Zr4CN3 (Pm-3m), -1.5% biaxial strain in the (001) plane by PET-MAD-S 1.6 (machine-learned potential) -> cell volume per atom 12.1 Å³/atom
rock salt copper(I) iodide by GFN1-xTB (tight binding) -> cell volume per atom 24.3 Å³/atom [experiment: CuI (F-43m): volume = 27.74 Å³/atom (diffraction)]